r²SCAN run on Cu₄NiGa₃Te₈ in P-4, no. 81 finished: modulus of rigidity (G) = 25 GPa, Young's modulus = 64 GPa
r²SCAN run on Sr₃CrN₃ in P6₃/m, no. 176 finished: K0 = 53 GPa
r²SCAN run on MgRe₂N₄ in P6₃/mmc, no. 194, (10-11) facet finished: E_surf = 2.30 J m⁻²
r²SCAN+rVV10 run on B2 RbI finished: formation enthalpy = -1.71 eV atom⁻¹ [expt.: RbI (Fm-3m): formation enthalpy = -1.7 eV/atom (298 K, thermochemical table)]